Simulation summary

TaNbC2 (P-6m2), +3% uniaxial strain along [11-20], other dimensions held / PBE / density of states within about 0.2 eV of the Fermi energy: 0.463 states/eV per atom / average Fermi velocity: 5.853 10⁵ m/s / axial stress under uniaxial loading (tensile positive): 9.000 GPa
V2SSe3 (P3m1), on the lattice of Mo2SSe3 / PBE+D3(BJ) / density of states within about 0.2 eV of the Fermi energy: 0.378 states/eV per atom / spin polarization P close to the Fermi level: -17.85 % / maximum atom-resolved spin moment: 0.824 μB
tantalum metal (Im3̄m) / PBE / density of states within about 0.2 eV of the Fermi energy: 1.352 states/eV per atom / average Fermi velocity: 5.884 10⁵ m/s / Hill shear modulus: 65.40 GPa / Hill Young's modulus EH: 176.5 GPa / elastic constant C11: 263.9 GPa / elastic constant C12: 160.6 GPa; vs observed: shear modulus 69.2 GPa (bcc, polycrystal, 298 K), Young's modulus 180 GPa (bcc), C11 261 GPa (bcc, single crystal, 300 K, adiabatic), C12 161 GPa (single crystal, 300 K)
B1 indium(III) nitride, +2.4% biaxial strain in the (001) plane, other dimensions held / RPBE (remark: doubtful) / density of states within about 0.2 eV of the Fermi energy: 0.051 states/eV per atom
Sn₂CuAgNi₄ (R3̄m), +0.8% biaxial strain in the (0001) plane / PBE / density of states within about 0.2 eV of the Fermi energy: 0.567 states/eV per atom / total energy per atom referenced to zero strain: 1.480 meV per atom / average in-plane stress (tensile positive): 2.073 GPa
Sn2GePb (Pmm2), +3.6% shear strain between [010] and [001] / PBE+D3(BJ) / density of states within about 0.2 eV of the Fermi energy: 0.139 states/eV per atom
L1₂-ordered Pt₃Ag / PW91 / density of states within about 0.2 eV of the Fermi energy: 0.936 states/eV per atom / average Fermi velocity: 4.202 10⁵ m/s
Mo₃TiC₄ (P3m1) / LDA / density of states within about 0.2 eV of the Fermi energy: 0.484 states/eV per atom
InBAs₂ (P4̄m2), +4.5% biaxial strain in the (001) plane / LDA / density of states within about 0.2 eV of the Fermi energy: 0.038 states/eV per atom / total energy per atom referenced to zero strain: 31.01 meV per atom / average in-plane stress (tensile positive): 5.266 GPa
NiAs-type chromium monoarsenide / PBEsol / density of states within about 0.2 eV of the Fermi energy: 0.611 states/eV per atom / spin polarization P close to the Fermi level: 22.44 % / maximum atom-resolved spin moment: 2.284 μB; vs observed: CrAs (orthorhombic MnP-type, Pnma): ordered moment 1.7 μB (powder, for Cr, neutron diffraction)
CaGeSe₃, free-standing 2D crystal / r2SCAN / density of states within about 0.2 eV of the Fermi energy: 0.754 states/eV per atom
ordered Zr₀.₅Ti₀.₅Sn (Pmn2₁) / PBEsol / density of states within about 0.2 eV of the Fermi energy: 0.388 states/eV per atom
Cr₂NbHf₂N₅ (R3m), -3% biaxial strain in the (0001) plane / r2SCAN+rVV10 / density of states within about 0.2 eV of the Fermi energy: 0.309 states/eV per atom / spin polarization P close to the Fermi level: 6.42 % / maximum atom-resolved spin moment: 2.563 μB
ordered W₀.₃₇₅Mo₀.₆₂₅ (P2/m) / LDA (remark: doubtful) / density of states within about 0.2 eV of the Fermi energy: 0.504 states/eV per atom
CrH2 (Fm-3m) / LDA (remark: not the ground state) / density of states within about 0.2 eV of the Fermi energy: 0.713 states/eV per atom / average Fermi velocity: 3.092 10⁵ m/s / maximum atom-resolved spin moment: 0.000 μB / spin polarization P close to the Fermi level: 25.57 %
NbMoCN (R3m) / MS2 / density of states within about 0.2 eV of the Fermi energy: 0.381 states/eV per atom / average Fermi velocity: 5.296 10⁵ m/s
NiZrGe₂ (Pmn2₁), +2% biaxial strain in the (010) plane / rSCAN / density of states within about 0.2 eV of the Fermi energy: 0.417 states/eV per atom / total energy per atom referenced to zero strain: 7.670 meV per atom / average in-plane stress (tensile positive): 3.693 GPa
PdCoFe (Imm2) / LDA (VWN) / density of states within about 0.2 eV of the Fermi energy: 1.146 states/eV per atom / average Fermi velocity: 2.428 10⁵ m/s / spin polarization P close to the Fermi level: -70.53 % / maximum atom-resolved spin moment: 2.704 μB
RuTiCa₂O₆ (P4/mmm) / PBE / density of states within about 0.2 eV of the Fermi energy: 0.336 states/eV per atom
Pt₅Fe (P3̄m1) / PBE / density of states within about 0.2 eV of the Fermi energy: 1.249 states/eV per atom / spin polarization P close to the Fermi level: -2.38 % / maximum atom-resolved spin moment: 2.979 μB
SnFeRu₂ (Fm3̄m) / PBE (remark: doubtful) / density of states within about 0.2 eV of the Fermi energy: 0.560 states/eV per atom / average Fermi velocity: 3.709 10⁵ m/s / spin polarization P close to the Fermi level: 58.35 %
ordered W₀.₅Mo₀.₅ (Ama2), +1.6% biaxial strain in the (010) plane / optB88-vdW / density of states within about 0.2 eV of the Fermi energy: 0.448 states/eV per atom
LiGaSSe (P3m1) / LDA (VWN) / density of states within about 0.2 eV of the Fermi energy: 0.200 states/eV per atom
Ga₂ZnRuSc₄ (R3̄m), -2.25% uniaxial strain along [0001] / PBEsol / density of states within about 0.2 eV of the Fermi energy: 0.479 states/eV per atom / total energy per atom referenced to zero strain: 5.992 meV per atom / axial stress under uniaxial loading (tensile positive): -4.887 GPa
SbTe (P63/mmc), started as NiAs type / LDA (VWN) / density of states within about 0.2 eV of the Fermi energy: 0.537 states/eV per atom / average Fermi velocity: 9.121 10⁵ m/s
SnAg (P4/mmm) / PBEsol / density of states within about 0.2 eV of the Fermi energy: 0.369 states/eV per atom / average Fermi velocity: 11.75 10⁵ m/s
AlCoTa (Cmmm) / r2SCAN / density of states within about 0.2 eV of the Fermi energy: 0.711 states/eV per atom
MoZrLi₂O₄ (P6̄m2), +3% biaxial strain in the (0001) plane / PBE / density of states within about 0.2 eV of the Fermi energy: 0.601 states/eV per atom
CuAgLiTe₂ (C2/m) / PBEsol / density of states within about 0.2 eV of the Fermi energy: 0.362 states/eV per atom
WZrN₂ (P3̄m1) / optB86b-vdW / density of states within about 0.2 eV of the Fermi energy: 0.293 states/eV per atom
SrCaRu2O6 (Imm2) / LDA+U / density of states within about 0.2 eV of the Fermi energy: 0.839 states/eV per atom / spin polarization P close to the Fermi level: -2.78 % / maximum atom-resolved spin moment: 0.713 μB
NiCo₅Ru₂ (P4/mmm), on the lattice of Fe2Co5Ni / PBEsol / density of states within about 0.2 eV of the Fermi energy: 1.368 states/eV per atom / spin polarization P close to the Fermi level: -16.91 % / maximum atom-resolved spin moment: 1.501 μB